Computed values

At the PET-OMAD-S+D3(BJ) (machine-learned potential) level, orthorhombic AlB<sub>5</sub>N<sub>6</sub> (Amm2) shows a formation energy of -1.09 eV per atom. At the DFT-PBE level, TaSbSe5 (Pm) shows a formation energy of -0.28 eV per atom. According to DFT-r2SCAN, tetragonal TlPdYO<sub>4</sub> (I4mm) (remark: doubtful: it includes the strain energy of another functional's geometry) has a formation energy of -1.68 eV per atom. According to MACE-MPA-0 (machine-learned potential), Cr2SeTe (P4mm) (remark: doubtful: it includes the strain energy of another functional's geometry) has a formation energy of -0.17 eV per atom. According to SCAN, W2NbAl9 (P-1) (remark: doubtful: it includes the strain energy of another functional's geometry) has a formation energy of -0.26 eV per atom. According to DFT-PBEsol, NaSb (P21/c) has a formation energy of -0.31 eV per atom. In experiments on NaSb (P21/c), the formation enthalpy is -64 kJ/mol (298 K, thermochemical tables). According to DFT-PBE, rhombohedral Nb<sub>2</sub>Zr<sub>2</sub>HfN<sub>5</sub> (R3m) has a formation energy of -1.42 eV per atom. According to PET-OMAD-S (machine-learned potential), trigonal AlTaHfC (P-3m1) (P-3m1-type order, 17% pairs of dissimilar atoms) has a formation energy of -0.65 eV per atom. According to DFT-PBEsol, tetragonal ordered Zr<sub>0.5</sub>Hf<sub>0.5</sub>O<sub>2</sub> (P-4m2) has a formation energy of -3.59 eV per atom. At the PW91 level, orthorhombic MoW<sub>5</sub>N<sub>6</sub> (Pmm2) (remark: doubtful: it includes the strain energy of another functional's geometry) shows a formation energy of -0.17 eV per atom. At the DFT-PBEsol level, VNbO4 (P-421m) shows a formation energy of -2.62 eV per atom. At the rev-vdW-DF2 level, monoclinic ordered PbSe<sub>0.875</sub>Te<sub>0.125</sub> (C2/m) (remark: doubtful: it includes the strain energy of another functional's geometry) shows a formation energy of -0.56 eV per atom. According to DFT-r2SCAN, zinc-blende InN has a formation energy of -0.08 eV per atom. When InN (P63mc) is measured, the formation enthalpy is -4.8 kcal/mol (298 K). According to DFT-PBE, rhombohedral ScAgSe<sub>2</sub> (R-3m) has a formation energy of -1.04 eV per atom. At the DFT-r2SCAN level, tetragonal WTeO<sub>6</sub> (P4mm) (remark: doubtful: it includes the strain energy of another functional's geometry) shows a formation energy of -1.57 eV per atom. According to DFT-PBE, orthorhombic Ge<sub>2</sub>Sn<sub>2</sub>S<sub>3</sub>Te (Pmmm) has a formation energy of -0.22 eV per atom. At the DFT-PBEsol level, rhombohedral GaScO<sub>3</sub> (R32) (R32-type order, 12% pairs of dissimilar atoms) shows a formation energy of -2.77 eV per atom. According to DFT-PBEsol, monoclinic Cu<sub>3</sub>NaS<sub>2</sub> (C2/m) has a formation energy of -0.44 eV per atom. According to DFT-PBEsol, orthorhombic IrRu<sub>3</sub>O<sub>8</sub> (Cmmm) (remark: doubtful: it includes the strain energy of another functional's geometry) has a formation energy of -1.06 eV per atom. According to MACE-MPA-0 (machine-learned potential), orthorhombic GeS (Cmcm) (remark: doubtful: it includes the strain energy of another functional's geometry) has a formation energy of -0.21 eV per atom. When GeS (Pnma) is measured, the formation enthalpy is -69 kJ/mol (298 K). According to PBE+D3(BJ), In5Ga3Se6S2 (P3m1) has a formation energy of -0.52 eV per atom. According to DFT-PBEsol, TaInO2 (P-6m2) has a formation energy of -1.91 eV per atom. According to DFT-PBEsol, tetragonal Pt<sub>2</sub>CoFe (P4/mmm) has a formation energy of -0.13 eV per atom. According to PET-MAD-S 1.6 (machine-learned potential), hexagonal La<sub>2</sub>F<sub>3</sub>Br<sub>3</sub> (P-6) has a formation energy of -3.41 eV per atom. According to PBE+D3(BJ), monoclinic ordered WSe<sub>0.25</sub>Te<sub>1.75</sub> (Pm) has a formation energy of -0.11 eV per atom. According to MACE-MPA-0 (machine-learned potential), orthorhombic Ti<sub>2</sub>LaKO<sub>6</sub> (Pmm2) has a formation energy of -3.20 eV per atom. According to DFT-PBE, Zr2Mo2InTe8 (Imm2) has a formation energy of -0.48 eV per atom. At the DFT-PBEsol level, orthorhombic Al<sub>2</sub>CuAg (Pmm2) shows a formation energy of -0.08 eV per atom. At the rSCAN level, K2NiF4 (I4/mmm) (remark: not the ground state; doubtful: it includes the strain energy of another functional's geometry) shows a formation energy of -2.72 eV per atom. At the LAK level, tetragonal Ti<sub>2</sub>BiNaO<sub>6</sub> (P4mm) (remark: doubtful: it includes the strain energy of another functional's geometry) shows a formation energy of -2.71 eV per atom. At the SevenNet-0 (machine-learned potential) level, orthorhombic ZrHfSi<sub>2</sub>O<sub>8</sub> (Pmmm) shows a formation energy of -2.76 eV per atom. At the PET-OMat-S (machine-learned potential) level, monoclinic Al<sub>2</sub>ScInN<sub>4</sub> (Pm) shows a formation energy of -1.08 eV per atom.